DFT results

According to DFT-PBEsol, a neutral palladium-on-calcium antisite defect (PdCa) in Ca2Pd2Si (No. 43) (30-atom host supercell, chemical potentials taken from the elemental phases) has a formation enthalpy of 1.23 eV.
According to DFT-r2SCAN, the (001) surface of cubic CaZrF6 (Fm-3m) (8.5 Å film) has an electron affinity (EA) of 2.69 eV.
At the DFT-r2SCAN level, antimony on the sulfur site (SbS) (next to 2 Hg and 2 Zn) in HgZn2S3 (No. 8) (1 in every 15 substituted) shows a total spin moment per cell of 0.999 Bohr magnetons and a maximum atom-resolved spin moment of 0.209 Bohr magnetons.
According to DFT (LDA), zeta′-Au5Sn has an electronic DOS in a window of about ±0.4 eV centered on the Fermi energy of 0.279 states/eV per atom.
According to DFT-HSE06, germanium on the gallium site (GeGa) in MgLaPd2Ga (No. 119) (1 in every 5 substituted) has an electronic DOS in a window of about ±0.4 eV centered on the Fermi energy of 0.487 states/eV per atom.
According to DFT-r2SCAN, NaCu4Se2S2 (No. 156) has a ρ of 5.124 g cm⁻³, a mean distance to the closest neighbouring atom of 2.361 Å, a unit-cell edge length a of 3.889 Å, a c lattice constant of 12.35 Å, an avg. distance from S to its 4 NNs of 2.297 Å and an avg. distance from Se to its 4 NNs of 2.361 Å.
According to DFT-PBEsol, HfGeO4 (P4/nbm) has a volume of 10.1 Å3/atom. As measured, HfGeO4 (I41/a) has a volume of 10.34 Å³/atom (diffraction).
At the DFT-PBEsol level, Pb7S2Se3Te2 (P-1) shows a calculated max. energy gap near EF of 0.296 eV and a calculated E_gap (HOMO-LUMO) of 0.296 eV.
At the DFT-HSE06 level, the (1 1 0) face of Ag2CdSiS2Se2 (No. 42) (film thickness 11.3 Å) shows an ionization potential of 6.47 eV.
According to DFT-r2SCAN, Sr4Cu2Al3 (No. 12) has a volume of 28.3 Å3/atom.
According to HSE06+D3, a sheet of PtS2Cl2 (C2/m) (3 layers) has a cleavage energy of 0.21 J m-2.
According to DFT-r2SCAN, a neutral gallium-on-zinc antisite defect (GaZn) (next to 4 Mg and 8 Pd) in MgPd4Zn2Ga (No. 123) (32-atom host supercell, chemical potentials taken from the elemental phases) has a formation enthalpy of -0.06 eV.
According to DFT-PBEsol, the (1 1 0) face of Rh4NiIn5 (No. 123) (film thickness 8.8 Å) has an electronic DOS in a window of about ±0.2 eV centered on the Fermi energy of 0.556 states/eV per atom.
At the DFT-r2SCAN level, Ta4Nb3 (No. 191) shows a unit-cell edge length a of 5.213 Å, a c lattice constant of 5.485 Å, a ρ of 12.89 g cm⁻³, a mean distance to the closest neighbouring atom of 2.713 Å and an avg. distance from Nb to its 4 NNs of 2.607 Å.
According to DFT-HSE06, Ba2La2CoTe2O12 (No. 148) has an E_f of -2.31 eV atom⁻¹.
At the DFT-PBEsol level, phosphorus on the sulfur site (PS) (site 2 of 3) in In6TeS3Se2 (No. 156) (1 in every 9 substituted) shows a calculated E_gap (HOMO-LUMO) of 0.000 eV.
At the HSE06+D3(BJ) level, nitrogen on the sulfur site (NS) (site 6 of 6) in HfTiS3Se (No. 8) (1 in every 18 substituted) shows a calculated max. energy gap near EF of 0.742 eV and a calculated E_gap (HOMO-LUMO) of 0.000 eV.
At the DFT-HSE06 level, tellurium on the sulfur site (TeS) (next to 6 Mg) in MgPbSSe (No. 187) (1 in every 8 substituted) (remark: doubtful: it includes the strain energy of another functional's geometry) shows a substitutional energy of 0.83 eV.
According to DFT-HSE06, the (1 0 0) face of La5GaSe4 (No. 87) (film thickness 4.8 Å) (remark: doubtful: it includes the strain energy of another functional's geometry) has a γ_surf of 0.86 J m-2.
At the MGGAC level, LaC8 (P6/mmm) shows an electronic DOS in a window of about ±0.2 eV centered on the Fermi energy of 0.182 states/eV per atom.
At the DFT-r2SCAN level, the (1 1 0) face of HfZrMoZn (No. 216) (film thickness 7.0 Å) shows an electronic DOS in a window of about ±0.2 eV centered on the Fermi energy of 1.038 states/eV per atom.
According to PBEsol+U, Rb2TlFeO4 (No. 82) (remark: not the ground state) has a magnetization M of 0.62 μB/atom.
According to DFT-PBEsol, the (1 1 0) face of CrFe2Al (No. 123) (film thickness 3.9 Å) (remark: doubtful) has a work function Φ of 4.71 eV.
According to MS-B86bl, selenium on the nitrogen site (SeN) in AgCNS (No. 58) (x_Se = 25%) has a total spin moment per cell of 1 Bohr magnetons and a maximum atom-resolved spin moment of 0.351 Bohr magnetons.